Computed values

* HfZrO3Te, neutral vacancy on the Hf sublattice (V_Hf) in a sheet, 24-atom cell, from the pure elements: WC (remark: doubtful: it includes the strain energy of another functional's geometry) formation enthalpy 9.02 eV
* Al2NP in No. 160, neutral P self-interstitial (P_i), 28-atom cell, from the pure elements: MACE-MPA-0 (machine-learned potential) formation enthalpy 1.52 eV
* Pb2ZrTiO6 in Pm, neutral O vacancy (next to 2 Ti), 30-atom cell, from the pure elements: AM05 formation enthalpy 4.58 eV
* ilmenite-type ZnSiO3, neutral Zn on the Si site (Zn_Si), 40-atom cell, from the pure elements: r2SCAN formation enthalpy 7.59 eV
* HfZrGe2O8 in No. 82, neutral Li in an interstitial position (Li_i), 24-atom cell, from the pure elements: r2SCAN+rVV10 (remark: doubtful: it includes the strain energy of another functional's geometry) formation enthalpy 1.29 eV
* PbCdI4 in No. 156, neutral vacancy on the I sublattice (V_I) (site 1 of 4), 24-atom cell, from the pure elements: PET-OMat-S (machine-learned potential) (remark: doubtful: it includes the strain energy of another functional's geometry) formation enthalpy 1.85 eV
* Nb in Im-3m, neutral Nb vacancy, 32-atom cell, from the pure elements: GFN1-xTB (tight binding) formation enthalpy 0.59 eV [experiment: Nb (Im-3m): vacancy formation energy 2.65 eV (by positron annihilation)]
* Ta4GeC3 in No. 215, neutral vacancy on the Ta sublattice (V_Ta), 64-atom cell, from the pure elements: PET-OMat-S (machine-learned potential) formation enthalpy 3.03 eV
* PtNiSi2 in Pmc21, neutral Si-on-Ni antisite, 32-atom cell, from the pure elements: PBE (remark: doubtful: it includes the strain energy of another functional's geometry) formation enthalpy 3.23 eV
* γ-Ge3N4 in No. 227, neutral vacancy on the Ge sublattice (V_Ge) (4-fold site), 28-atom cell, Ge-rich: MACE-MPA-0 (machine-learned potential) formation enthalpy 5.67 eV
* trigonal IrTe2, neutral vacancy on the Ir sublattice (V_Ir), 27-atom cell, Ir-rich: PBE+D3(BJ) formation enthalpy 1.76 eV
* InGaSSe in No. 156, neutral vacancy on the In sublattice (V_In) (next to 1 Ga and 3 S), 32-atom cell, from the pure elements: PBE+D3 (remark: doubtful: it includes the strain energy of another functional's geometry) formation enthalpy 3.26 eV
* NiH in Fm-3m, neutral H vacancy, 32-atom cell, H-rich: PET-OMat-S (machine-learned potential) formation enthalpy 0.17 eV
* zinc-blende GaN in No. 216, neutral H in an interstitial position (H_i), 32-atom cell, N-rich: LDA (remark: doubtful: it includes the strain energy of another functional's geometry) formation enthalpy 2.46 eV
* MnB2 in P6/mmm, neutral C interstitial, 24-atom cell, B-rich: LDA (remark: not the ground state; doubtful: it includes the strain energy of another functional's geometry) formation enthalpy 4.27 eV
* anti-ThCr2Si2-type La2BiO2, neutral O self-interstitial (O_i), 25-atom cell, from the pure elements: SCAN (remark: doubtful: it includes the strain energy of another functional's geometry) formation enthalpy -2.49 eV
* GaBP2 in No. 160, neutral Ga on the B site (Ga_B), 28-atom cell, from the pure elements: PBEsol+D3 (remark: doubtful: it includes the strain energy of another functional's geometry) formation enthalpy -0.74 eV
* Zr2GeSiO8 in No. 82, neutral vacancy on the O sublattice (V_O) (next to 1 Si), 24-atom cell, from the pure elements: SevenNet-0 (machine-learned potential) formation enthalpy 6.07 eV
* CuPt-ordered InP0.5As0.5, neutral Li in an interstitial position (Li_i), 28-atom cell, from the pure elements: PBE (remark: doubtful: it includes the strain energy of another functional's geometry) formation enthalpy -0.27 eV
* Ti5SiN8 in I-4, neutral H interstitial, 28-atom cell, from the pure elements: PET-OMat-S (machine-learned potential) formation enthalpy -0.17 eV
* GaAl5P6 in No. 156, neutral vacancy on the Al sublattice (V_Al) (site 5 of 5), 36-atom cell, from the pure elements: PBE (remark: doubtful: it includes the strain energy of another functional's geometry) formation enthalpy 4.88 eV
* ZrTe5, neutral vacancy on the Te sublattice (V_Te) (next to 4 Te and 2 Zr) in a sheet, 36-atom cell, Zr-rich: MACE-MPA-0 (machine-learned potential) formation enthalpy 0.60 eV
* Ta3NbN4O4 in No. 8, neutral Ta self-interstitial (Ta_i), 36-atom cell, from the pure elements: r2SCAN formation enthalpy 1.67 eV
* Mg5Cd2O7 in No. 12, neutral vacancy on the O sublattice (V_O) (site 4 of 4), 42-atom cell, from the pure elements: AM05 (remark: doubtful: it includes the strain energy of another functional's geometry) formation enthalpy 4.27 eV
* AlBNP in No. 187, neutral B on the P site (B_P), 48-atom cell, from the pure elements: PET-OMat-S+D3(BJ) (machine-learned potential) formation enthalpy 1.54 eV
* Sr2InAl7 in C2, neutral Sr vacancy, 30-atom cell, from the pure elements: PBEsol (remark: doubtful) formation enthalpy 2.90 eV
* ScInAlN3 in No. 156, neutral Al on the In site (Al_In), 24-atom cell, from the pure elements: r2SCAN (remark: doubtful: it includes the strain energy of another functional's geometry) formation enthalpy -2.32 eV
* SiO2 in No. 1, neutral vacancy on the O sublattice (V_O) (site 1 of 8), 24-atom cell, Si-rich: r2SCAN (remark: doubtful: it includes the strain energy of another functional's geometry) formation enthalpy 1.56 eV
* YScAl2N4 in No. 10, neutral Al on the Sc site (Al_Sc), 32-atom cell, from the pure elements: PBEsol formation enthalpy 1.97 eV
* LaSi2NbO8 in No. 119, neutral vacancy on the Si sublattice (V_Si) (site 2 of 2), 36-atom cell, from the pure elements: LDA (remark: doubtful: it includes the strain energy of another functional's geometry) formation enthalpy 9.31 eV
* In3PAs2 in No. 119, neutral As self-interstitial (As_i), under -1.5% of biaxial strain in the (001) plane, 30-atom cell, from the pure elements: SevenNet-0+D3(BJ) (machine-learned potential) formation enthalpy 2.03 eV
* ordered Cd0.5Zn0.5Te in No. 115, neutral vacancy on the Zn sublattice (V_Zn), 32-atom cell, from the pure elements: r2SCAN (remark: doubtful) formation enthalpy 2.50 eV